formula	space group	case	experiment	method	remark	result
Cs2NiBr5 (cesium nickel bromide)	P4/mmm	-	-	HSE06	-	transverse wave speed c_T in a polycrystalline solid 1.232 km/s; Debye characteristic temperature from elastic data 120.6 K
Sr2Co3O3S2	Pbam	-	a = 7.503, b = 9.795, c = 3.99 Å (orthorhombic Pbam, new structure type, single crystal, 300 K, x-ray diffraction, on the paper's own axes)	PBEsol	not the ground state	crystal density 5.711 g/cc; mean NN distance 2.156 Å; unit cell dimension a 7.159 Å; b-axis lattice constant 9.891 Å; lattice parameter c 3.811 Å; mean distance between the Co site and its first-shell neighbors 1.970 Å
Co4CuSe8 (cobalt copper selenide)	F-43m	uniaxially strained by -1.2% along [001]	-	r2SCAN	-	calculated band gap E_g 0.00 eV
Si13C	Imm2	at 15 GPa	-	r2SCAN	-	unit cell dimension a 3.576 Å; b-axis lattice constant 25.44 Å; lattice parameter c 5.069 Å; crystal density 2.716 g/cc; mean NN distance 2.148 Å; smallest first-neighbour distance of silicon 1.872 Å
La-Au-Al-Sn compound La2Au3AlSn4	P-4m2	-	-	PBEsol	doubtful	refractive index at a wavelength of 193 nm 1.123
cubic CsCdCl3	Pm-3m	-	a = 5.2 Å (diffraction); CsCdCl3 (P63/mmc): density = 3.96 g/cm³ (single crystal, measured density)	r2SCAN	-	crystal density 4.014 g/cc; mean NN distance 2.848 Å; unit cell dimension a 5.260 Å; average Cd-site bond length (6 nearest neighbors) 2.630 Å
Cr2B3	Cmcm	-0.5% uniaxial strain along [010]	Cr2B3 (Cmcm): a = 3.026, b = 18.115, c = 2.954 Å (diffraction, on the paper's own axes); unstrained Cr2B3 (orthorhombic, Cmcm): density = 5.6 g/cm³	r2SCAN	-	unit cell dimension a 2.917 Å; b-axis lattice constant 18.02 Å; lattice parameter c 2.939 Å; crystal density 5.865 g/cc; mean NN distance 1.903 Å; smallest first-neighbour distance of boron 1.698 Å
Hf-Cu-Au-Al compound Hf6CuAuAl4	I4/mmm	-	-	PBEsol	-	formation energy -0.35 eV atom⁻¹
Re7Fe	Fm-3m	on the lattice of Mn7Fe	-	LDA (VWN)	-	near-Fermi-level density of states (DOS, window half-width ≈ 0.2 eV) 0.620 states/eV per atom; maximum site-projected spin moment 0.000 μ_B
CaSnC2O6	R-3	(0001) biaxial strain, ε = +1.5%	-	HSE06	-	V/N 13.4 Å^3/atom
Ga3AlP4 (gallium aluminum phosphide)	Cm	-	-	PBEsol	-	V/N 20.2 Å^3/atom
PtAs2O2	R-3m	-	-	vdW-DF-cx	doubtful	near-Fermi-level density of states (DOS, window half-width ≈ 0.2 eV) 0.312 states/eV per atom
TaCo3Si5 (tantalum cobalt silicide)	I-4m2	-	-	r2SCAN	-	compression modulus 197 GPa
CaIn2SiO6	Cc	-	-	HSE12	-	calculated E_g (direct) 4.255 eV
Mo4Ru2NiAl9	P4mm	-	-	BEEF-vdW	-	near-Fermi-level density of states (DOS, window half-width ≈ 0.4 eV) 0.546 states/eV per atom
HgAsSb	P3m1	(0001) biaxial strain, ε = +2%	-	MS2	doubtful	ΔE vs. the undeformed cell 0.558 meV/atom
In3AlNAs3	P3m1	+2.4% biaxial strain in the (0001) plane, other dimensions held	-	PET-OMat-S (machine-learned potential)	-	ΔE vs. the undeformed cell 11.58 meV/atom; average in-plane normal stress (+ tensile, − compressive) 2.986 GPa
Al6N5As	R3	(0001) biaxial strain, ε = +0.5%	-	optB88-vdW	-	calculated band gap E_g 2.22 eV
Au3Si (gold silicide)	Pm-3m	-	-	PBEsol	-	V/N 16.7 Å^3/atom
marcasite FeS2	-	-	-	HSE06	-	calculated E_g (direct) 2.800 eV
SrMg2Sb2O8	R-3	(0001) biaxial strain, ε = +0.75%	-	r2SCAN	-	V/N 13.4 Å^3/atom
BaPdO3 (barium palladium oxide)	P6_3/mmc	-	-	r2SCAN	-	unit cell dimension a 5.703 Å; lattice parameter c 5.258 Å; crystal density 6.542 g/cc; mean NN distance 2.182 Å
CoNi3Al2	Pmmm	spins parallel	-	r2SCAN	doubtful	V/N 11.5 Å^3/atom
Ti-Fe-Ir compound TiFe4Ir	F-43m	moments aligned ↑↑↓↓	-	PBEsol	-	near-Fermi-level density of states (DOS, window half-width ≈ 0.2 eV) 1.450 states/eV per atom; maximum site-projected spin moment 1.350 μ_B; relative energy ΔE (FM start = 0) 98.30 meV per Fe atom